Calculated properties

zircon-type YbVO4 by r²SCAN => ρ 6.19 g/cm3, energy relative to competing phases -186 meV atom⁻¹, cohesive energy E_c 6.08 eV/atom
MnPtSi [Pnma] by r²SCAN => mean atomic volume 14.5 A^3/atom
trigonal Li2SrSiO4 [No. 152] by r²SCAN => ρ 3.56 g/cm3, energy relative to competing phases -20 meV atom⁻¹, cohesive energy E_c 5.52 eV/atom
tavorite-type Li2V(PO4)F by r²SCAN+U => mean atomic volume 10.8 A^3/atom
triclinic LaAsP4 [No. 2] by HSE => calculated energy band gap 0.23 eV
tetragonal ZrCo4Ge2 [No. 136] by r²SCAN => ρ 8.36 g/cm3, energy relative to competing phases 46 meV atom⁻¹, cohesive energy E_c 4.91 eV/atom, DOS at E_F 0.56 per eV per atom
orthorhombic CaAuIn2 [No. 63] by GGA-PBE => magnetic moment 0.00 Bohr magnetons per atom
hexagonal NaLi2Ba3F9 [No. 194], compare: mixture by PBEsol against the same mixture => formation energy with respect to competing phases (PBEsol) 48 meV atom⁻¹
triclinic Li4Ca3Si2N6 [No. 2] by HSE => calculated energy band gap 4.00 eV
tetragonal Re3S2Br5 [No. 79], spin-restricted by GGA-PBE => ρ 4.60 g/cm3, cohesive energy E_c 4.17 eV/atom
triclinic NaMn2O3(OH) [No. 2] by r²SCAN+U+rVV10 => E_f -1.81 eV/atom
orthorhombic SmCuO3 [No. 62] by r²SCAN => mean atomic volume 11.1 A^3/atom
tetragonal YRuIrGa2 [No. 129], spin-restricted by GGA-PBE => E_f -0.54 eV/atom
orthorhombic Sc3FeC4 [No. 71] by r²SCAN => ρ 4.41 g/cm3, energy relative to competing phases -15 meV atom⁻¹, cohesive energy E_c 6.40 eV/atom, DOS at E_F 0.40 per eV per atom
BeGeF4 [P21] by HSE06+D3 => calculated energy band gap 6.59 eV
orthorhombic CuPtO3 [No. 65] by GGA-PBE => mean atomic volume 11.7 A^3/atom
rhombohedral Pb2MgTeO6 [No. 148] by GGA-PBE => E_f -1.42 eV/atom
Mn2V3O8 [R-3] by r²SCAN+U => E_f -2.29 eV/atom
orthorhombic EuVO3 [No. 62] by r²SCAN => calculated energy band gap 0.00 eV
tetragonal CsW2Cl7 [No. 131] by r²SCAN+U+rVV10 => maximum atomic magnetic moment μ_max 1.91 Bohr magnetons, magnetisation μ_0M 0.00 T, energy advantage of parallel spin alignment over the best alternative arrangement -73 meV per magnetic atom
orthorhombic CsMoO2F3 [No. 44] by r²SCAN+rVV10 => E_f -2.60 eV/atom
tetragonal Cs2CuBr2Cl2 [No. 139] by r²SCAN+rVV10 => bulk modulus B 22 GPa
Ca7Mn3F20 [R-3m] by r²SCAN+U => magnetic moment 0.00 Bohr magnetons per atom
Cu8B24S13 [P1] by DD-r²SCANH with spin-orbit coupling => calculated energy band gap 2.05 eV
hexagonal TiIrAl [No. 194] by GGA-PBE => calculated energy band gap 0.00 eV
orthorhombic LaYS3 [No. 62] by r²SCANh => mean atomic volume 23.4 A^3/atom
AlOI [Pca21] by r²SCAN+rVV10 => E_f -2.12 eV/atom
LiRh4Al8 [I4/mmm] by GGA-PBE => E_f -0.68 eV/atom
rhombohedral Y2Co15Al2 [No. 166] by r²SCAN => ρ 7.58 g/cm3, energy relative to competing phases 44 meV atom⁻¹, cohesive energy E_c 4.68 eV/atom, DOS at E_F 0.67 per eV per atom
tetragonal V2SbO6 [No. 136] by r²SCAN => maximum atomic magnetic moment μ_max 1.21 Bohr magnetons, magnetisation μ_0M 0.37 T, absolute spin polarisation at the Fermi level 100 %, energy advantage of parallel spin alignment over the best alternative arrangement 7.3 meV per magnetic atom
ilmenite AgSbO3 by DD-r²SCANH with spin-orbit coupling => calculated energy band gap 2.63 eV; vs expt.: optical gap 2.5 eV (at room temperature, by spectroscopic ellipsometry, on a pressed pellet)
cubic Mg2RhH6 [No. 225] by r²SCAN => E_f -0.27 eV/atom